| formula | space group | case | theory | remark | result | experiment |
|---|---|---|---|---|---|---|
| InTe | R3m, rhombohedral | - | HSE06@PBE | - | theoretical band gap Eg 0.71 eV | InTe (tetragonal TlSe-type, I4/mcm): band gap = 0.4 eV (77 K, scanning tunnelling spectroscopy) |
| Mn2SeTe | P-6m2, hexagonal | -3.6% uniaxial strain along [0001] | GGA-PBEsol | doubtful | near-Fermi-level density of states (DOS, window half-width ≈ 0.2 eV) 0.320 states/eV per atom | - |